Cu2InGaSe2S2 (No. 42), under uniaxial strain of -1.5% in the [010] direction | r²SCAN | lattice parameter along the a axis: 7.822 Å | b-axis length: 7.789 Å | lattice constant c: 11.18 Å | ρ_calc: 5.203 g cm⁻³ | ⟨dNN⟩: 2.347 Å | shortest Se–neighbor distance in the first coordination shell: 2.410 Å
CaScZn4 (No. 47), (001) biaxial strain, ε = -1% | r²SCAN | lattice parameter along the a axis: 3.305 Å | b-axis length: 4.348 Å | lattice constant c: 7.735 Å | ρ_calc: 5.177 g cm⁻³ | ⟨dNN⟩: 2.665 Å | shortest Ca–neighbor distance in the first coordination shell: 3.057 Å
BaHgAsH (No. 129), (001) biaxial strain, ε = -1% | GGA-PBEsol | lattice parameter along the a axis: 4.484 Å | lattice constant c: 8.595 Å | ρ_calc: 7.952 g cm⁻³ | ⟨dNN⟩: 2.712 Å | shortest H–neighbor distance in the first coordination shell: 2.612 Å | longest center-to-vertex distance in the H coordination polyhedron: 2.612 Å
AlBAs2 (No. 115), (001) biaxial strain, ε = -1.5% | HSE06 | lattice parameter along the a axis: 3.598 Å | lattice constant c: 10.87 Å | ρ_calc: 4.430 g cm⁻³ | ⟨dNN⟩: 2.225 Å | shortest B–neighbor distance in the first coordination shell: 2.135 Å | longest center-to-vertex distance in the B coordination polyhedron: 2.137 Å
Sn3Si5GeC3 (No. 8), (001) biaxial strain, ε = +3% | r²SCAN | lattice parameter along the a axis: 6.620 Å | b-axis length: 11.47 Å | lattice constant c: 6.459 Å | ρ_calc: 4.362 g cm⁻³ | ⟨dNN⟩: 2.128 Å | shortest C–neighbor distance in the first coordination shell: 1.897 Å
In3P2As (No. 156) | r²SCAN | lattice parameter along the a axis: 4.223 Å | lattice constant c: 10.35 Å | ρ_calc: 5.001 g cm⁻³ | ⟨dNN⟩: 2.570 Å
TiIrRhCu (Pmmm) | r²SCAN | lattice parameter along the a axis: 3.530 Å | b-axis length: 3.911 Å | lattice constant c: 3.929 Å | ρ_calc: 12.45 g cm⁻³ | ⟨dNN⟩: 2.634 Å
OsSi4P4 (P1) | r²SCAN | lattice parameter along the a axis: 4.963 Å | b-axis length: 5.637 Å | lattice constant c: 6.191 Å | ρ_calc: 4.663 g cm⁻³ | ⟨dNN⟩: 2.274 Å
Al4As3Sb (No. 25), pressure: 4.5 GPa | r²SCAN | lattice parameter along the a axis: 4.025 Å | b-axis length: 8.062 Å | lattice constant c: 5.685 Å | ρ_calc: 4.091 g cm⁻³ | ⟨dNN⟩: 2.441 Å | shortest Sb–neighbor distance in the first coordination shell: 2.575 Å
FrFeF6 (No. 166) | HSE06 | lattice parameter along the a axis: 8.053 Å | lattice constant c: 8.171 Å | ρ_calc: 4.265 g cm⁻³ | ⟨dNN⟩: 1.931 Å
SrMg3SnN4 (No. 8) | HSE06 | lattice parameter along the a axis: 12.07 Å | b-axis length: 3.444 Å | lattice constant c: 8.523 Å | ρ_calc: 4.398 g cm⁻³ | ⟨dNN⟩: 2.117 Å | lattice parameter β (conventional cell): 134.4 °
Hf3C2N (No. 164) | r²SCAN | lattice parameter along the a axis: 3.258 Å | lattice constant c: 7.978 Å | ρ_calc: 12.99 g cm⁻³ | ⟨dNN⟩: 2.281 Å
Pt3PdSi2 (No. 8) | r²SCAN | lattice parameter along the a axis: 6.928 Å | b-axis length: 4.051 Å | lattice constant c: 6.930 Å | ρ_calc: 13.46 g cm⁻³ | ⟨dNN⟩: 2.462 Å | lattice parameter β (conventional cell): 108.4 °
Sr3V2O8 (No. 166), (10-10) biaxial strain, ε = -1.5% | r²SCAN | lattice parameter along the a axis: 5.652 Å | lattice constant c: 19.82 Å | ρ_calc: 4.547 g cm⁻³ | ⟨dNN⟩: 1.873 Å | shortest V–neighbor distance in the first coordination shell: 1.686 Å | longest center-to-vertex distance in the V coordination polyhedron: 1.718 Å; vs experimental value: unstrained Sr3V2O8 (R-3m): a = 5.62, c = 20.113 Å (powder, 295 K, X-ray diffraction)
galena (PbS) (No. 225) | r²SCAN | lattice parameter along the a axis: 5.975 Å | ρ_calc: 7.452 g cm⁻³ | ⟨dNN⟩: 2.987 Å; vs experimental value: a = 5.92 Å (galena), density 7500 kg/m³, or 7.5 g/cm³ (cubic, 299 K)
YCuMnGe2 (I-4m2), -0.75% uniaxial strain along [110] | r²SCAN | lattice parameter along the a axis: 4.042 Å | lattice constant c: 10.64 Å | ρ_calc: 6.738 g cm⁻³ | ⟨dNN⟩: 2.595 Å | shortest Y–neighbor distance in the first coordination shell: 3.104 Å | longest center-to-vertex distance in the Y coordination polyhedron: 3.341 Å
Ga2PAs (No. 156), (0001) biaxial strain, ε = -1% | r²SCAN | lattice parameter along the a axis: 3.877 Å | lattice constant c: 6.485 Å | ρ_calc: 4.826 g cm⁻³ | ⟨dNN⟩: 2.377 Å | shortest P–neighbor distance in the first coordination shell: 2.366 Å | longest center-to-vertex distance in the P coordination polyhedron: 2.370 Å
BeCdSe2 (No. 8) | r²SCAN | lattice parameter along the a axis: 13.07 Å | b-axis length: 3.915 Å | lattice constant c: 7.058 Å | ρ_calc: 5.198 g cm⁻³ | ⟨dNN⟩: 2.342 Å | lattice parameter β (conventional cell): 98.60 °
SiC (No. 44), (100) biaxial strain, ε = -0.8% | r²SCAN | lattice parameter along the a axis: 3.099 Å | b-axis length: 9.313 Å | lattice constant c: 4.464 Å | ρ_calc: 3.101 g cm⁻³ | ⟨dNN⟩: 1.756 Å | shortest Si–neighbor distance in the first coordination shell: 1.893 Å; vs experimental value: unstrained SiC (moissanite (hexagonal), P63mc): density 3.2 g/cm³
CaMgSi (P4/nmm) | r²SCAN | lattice parameter along the a axis: 4.381 Å | lattice constant c: 7.283 Å | ρ_calc: 2.197 g cm⁻³ | ⟨dNN⟩: 2.869 Å
PCl3 (No. 2) | r2SCAN+D3(BJ) (remark: doubtful) | lattice parameter along the a axis: 5.800 Å
LaZr2NbO8 (No. 82) | HSE06 | lattice parameter along the a axis: 5.280 Å | lattice constant c: 10.69 Å | ρ_calc: 6.041 g cm⁻³ | ⟨dNN⟩: 2.002 Å
InAl7N5AsP2 (No. 6), under uniaxial strain of +2% in the [010] direction | r²SCAN | lattice parameter along the a axis: 5.958 Å | b-axis length: 3.520 Å | lattice constant c: 11.16 Å | ρ_calc: 3.623 g cm⁻³ | ⟨dNN⟩: 2.021 Å | shortest P–neighbor distance in the first coordination shell: 2.236 Å
Cu2Co2PtNi (No. 123), (001) biaxial strain, ε = +1% | r²SCAN | lattice parameter along the a axis: 2.626 Å | lattice constant c: 10.43 Å | ρ_calc: 11.52 g cm⁻³ | ⟨dNN⟩: 2.510 Å | shortest Co–neighbor distance in the first coordination shell: 2.526 Å | longest center-to-vertex distance in the Co coordination polyhedron: 2.647 Å
GaBr2I (No. 2), pressure: 8 GPa | HSE06+D3 | lattice parameter along the a axis: 6.344 Å | b-axis length: 6.268 Å | lattice constant c: 7.053 Å | ρ_calc: 5.690 g cm⁻³ | ⟨dNN⟩: 2.330 Å | shortest Ga–neighbor distance in the first coordination shell: 2.252 Å
VF3 (No. 221) | r²SCAN | lattice parameter along the a axis: 3.846 Å | ρ_calc: 3.152 g cm⁻³ | ⟨dNN⟩: 1.923 Å | V–neighbour distance averaged over the 6 closest atoms: 1.923 Å; vs experimental value: VF3 (hexagonal, R-3c): density 3.363 g/cm³
ZrPtAl (No. 189) | GGA-PBEsol | lattice parameter along the a axis: 7.026 Å | lattice constant c: 3.675 Å | ρ_calc: 9.934 g cm⁻³ | ⟨dNN⟩: 2.672 Å
Ge3Si7 (No. 160) | HSE06 | lattice parameter along the a axis: 3.894 Å | lattice constant c: 47.67 Å | ρ_calc: 3.298 g cm⁻³ | ⟨dNN⟩: 2.366 Å | shortest Si–neighbor distance in the first coordination shell: 2.347 Å | longest center-to-vertex distance in the Si coordination polyhedron: 2.407 Å
BrCl (Cmcm), +0.5% biaxial strain in the (100) plane | HSE06+D3 | lattice parameter along the a axis: 6.948 Å | b-axis length: 4.948 Å | lattice constant c: 7.681 Å | ρ_calc: 2.901 g cm⁻³ | ⟨dNN⟩: 2.373 Å | shortest Cl–neighbor distance in the first coordination shell: 2.373 Å
RbMgTlF4 (No. 107), (001) biaxial strain, ε = +2.4% | r²SCAN | lattice parameter along the a axis: 4.127 Å | lattice constant c: 13.78 Å | ρ_calc: 5.519 g cm⁻³ | ⟨dNN⟩: 2.240 Å | shortest Tl–neighbor distance in the first coordination shell: 2.854 Å | strain perpendicular to the (001) plane: -1.878 %
Mg3HgZn4Te8 (No. 156) | r²SCAN | lattice parameter along the a axis: 4.443 Å | lattice constant c: 29.37 Å | ρ_calc: 5.147 g cm⁻³ | ⟨dNN⟩: 2.698 Å
InAl4Sb5 (Imm2), -1.5% biaxial strain in the (001) plane | r²SCAN | lattice parameter along the a axis: 4.354 Å | b-axis length: 21.77 Å | lattice constant c: 6.335 Å | ρ_calc: 4.601 g cm⁻³ | ⟨dNN⟩: 2.672 Å | shortest In–neighbor distance in the first coordination shell: 2.790 Å